First-principles data

- Se₂Zr (R-3m): rVV10 computed band gap 0.31 eV [lab value: Se2Zr (1T, P-3m1): band gap = 1.2 eV]
- B₂NP (Pmn2₁): LDA computed band gap 0.19 eV
- Al₂TiW₅ (P-4m2): r2SCAN computed band gap 0.00 eV
- MgY2Cu (P4/mmm): HSE06 computed band gap 0.00 eV
- Mn₄NiPt₃ (P4/mmm): HISS computed band gap 0.00 eV
- GaNaO₂ (R-3m): r2SCAN computed band gap 1.68 eV
- W2ZnO4 (Fd-3m): MS-B86bl computed band gap 0.00 eV
- AuAlSeS (Pma2): vdW-DF3-opt1 computed band gap 1.36 eV
- HgKNaTe₂ (I-4m2): PBEsol (remark: doubtful: two programs disagree under PBEsol) computed band gap 0.06 eV
- CdGaInO₄ (R3m), using the InGaZnO₄ cell parameters: PBEsol+D3 computed band gap 1.03 eV
- Ag₂Au (I4/mmm): AM05 computed band gap 0.00 eV
- GeSi₅Sn₄ (R3m): r2SCAN computed band gap 0.00 eV